Computed values

* GeBiSbTe4, two-dimensional crystal, +1% in-plane biaxial strain: SevenNet-l3i5 (machine-learned potential) strain energy per atom 1.148 meV per atom, mean in-plane 2D stress (positive = tensile) 0.783 N/m
* cubic perovskite CsCdF3 in Pm-3m: SCAN mean atomic volume 17.9 Å³ per atom
* YSeH in No. 187, [11-20] axis strained uniaxially by -2.4%: LDA computed min. direct gap 1.567 eV
* SbNbSe4 in No. 187: PBE+D3(BJ) DOS within ~0.2 eV of E_F 0.729 states/eV per atom
* PbZnSe2 in P3m1: LDA (VWN) hole effective mass (harmonic mean over directions) 0.431 m_0
* In3GaN4 in P3m1, +1.6% uniaxial strain along [0001], other dimensions held: PET-OMat-S (machine-learned potential) strain energy per atom 2.793 meV per atom, uniaxial stress (tension positive) 3.745 GPa
* Ge7C in No. 12, +2.25% isotropic strain within the (001) plane: PET-OMAD-S (machine-learned potential) mean atomic volume 20.3 Å³ per atom
* ordered Li2HgSi0.5Ge0.5O4 in No. 6: PBEsol computed band gap 1.39 eV
* intermetallic MnFePtNi in No. 99, -0.8% isotropic strain within the (110) plane: revTPSS net spin moment 1.88 μ_B/atom
* cobalt zirconium silicide Co2ZrSi6 in No. 164: PET-OMat-S (machine-learned potential) elastic tensor component C44 86.10 GPa
* zirconium iodide ZrI4 in No. 13, [100] axis strained uniaxially by -2.4%: PET-OMAD-S+D3(BJ) (machine-learned potential) strain energy per atom 1.739 meV per atom, uniaxial stress (tension positive) -0.653 GPa
* β-BiI, +1.5% isotropic strain within the (001) plane: revPBE+D3 mean atomic volume 42.3 Å³ per atom; vs lab value: unstrained BiI (C2/m): volume = 39.78 Å³/atom (diffraction)